PBEsol+DMFT run on tetragonal CrP (I4₁md) finished: theoretical VBM–CBM gap = 0.00 eV
SevenNet-0 (machine-learned potential) run on orthorhombic Mn₅Fe (Amm2) (remark: without LO-TO splitting) finished: highest optical phonon frequency at Γ = 336 cm⁻¹
r2SCAN+rVV10 run on monoclinic ZrTaNi₄Te₆ (Pm) finished: density ρ = 7.520 g/cm3, mean nearest-neighbour distance = 2.559 Å, cell parameter a = 7.486 Å, unit cell dimension b = 3.814 Å, c-axis length = 10.29 Å, interaxial angle β in the conventional cell = 106.9 °
DFT (r2SCAN) run on cubic In₃S₄ (Fd-3m), +1% uniaxial strain along [001], other dimensions held finished: mean nearest-neighbour distance = 2.598 Å, smallest first-neighbour distance of indium = 2.567 Å, longest In bond length in the first coordination shell = 2.688 Å
LDA+SOC run on tetragonal Rb₂UO₄ (I4/mmm) finished: theoretical direct gap Eg,dir = 1.571 eV
hybrid DFT (HSE06) run on CoCu3 (Pm-3m) (remark: without LO-TO splitting) finished: highest optical phonon frequency at Γ = 242 cm⁻¹
DFT (r2SCAN) run on orthorhombic KTl₃I₄ (Cmmm) finished: E_f = -1.11 eV per atom
rev-vdW-DF2 run on monoclinic ordered Zr₀.₅Hf₀.₅SeTe (P2/m), +3% uniaxial strain along [100] finished: volume = 29.2 Å³/atom
DFT (r2SCAN) run on BaFeSO6 (P312) finished: magnetic moment = 0.22 μB/atom
r2SCAN+D3(BJ) run on trigonal HgS (P3₁21) (remark: doubtful) finished: relative energy vs. the P3221 polymorph = 142.2 meV/atom
DFT (PBEsol) run on chalcopyrite CuGaTe2 (I-42d), +1% uniaxial strain along [110] finished: electron band mass = 0.04 mₑ
DFT (r2SCAN) run on monoclinic Cs₂SiS₃ (C2/m), +1% uniaxial strain along [100] finished: volume = 33.9 Å³/atom
DFT (PBEsol) run on rhombohedral BiVCl₆ (R-3) finished: volume = 24.1 Å³/atom
PET-OMat-S (machine-learned potential) run on UPdSb2 (P4/nmm) finished: E_f = -0.44 eV per atom
hybrid DFT (HSE06) run on monoclinic Ga₃Al₃Sb₂PAs₃ (Cm) (remark: doubtful) finished: electron band mass = 0.24 mₑ
GW (G0W0 from PBE) run on monoclinic ordered Ga₀.₄Sc₀.₆N (C2/m), on the lattice of Ga2Al3N5 finished: theoretical direct gap Eg,dir = 2.389 eV
DFT (r2SCAN) run on thiogallate-type CdAl₂Se₄, -0.8% biaxial strain in the (001) plane finished: volume = 25.9 Å³/atom [measured: unstrained CdAl2Se4 (I-4): volume 25.20 Å³/atom (diffraction)]
DFT (PBEsol) run on monoclinic Bi₂InS₄I (C2/m), +3% biaxial strain in the (001) plane finished: strain energy = 10.85 meV/atom, average in-plane stress (tensile positive) = 2.144 GPa
DFT (r2SCAN) run on Zr3Ni4Ge4 (Immm), +2.4% biaxial strain in the (001) plane, other dimensions held finished: mean nearest-neighbour distance = 2.522 Å, smallest first-neighbour distance of germanium = 2.407 Å, longest Ge bond length in the first coordination shell = 2.922 Å
evGW0@r2SCAN run on Sr2Nb2O7 (C2/m) finished: theoretical VBM–CBM gap = 6.40 eV [measured: Sr2Nb2O7 (layered perovskite, Cmc21): band gap 4.0 eV]
hybrid DFT (HSE06) run on rhombohedral KAgCl₃ (R-3c), started as R-3c finished: theoretical VBM–CBM gap = 0.00 eV
DFT (PBEsol) run on CdTiN2 (I-42d) finished: ΘD (elastic) = 397.4 K
hybrid DFT (HSE06) run on rhombohedral CsTiS₂ (R3m) finished: E_f = -1.48 eV per atom
PET-OMat-S (machine-learned potential) run on cubic MnIrCoGe (F-43m) finished: B0 = 186 GPa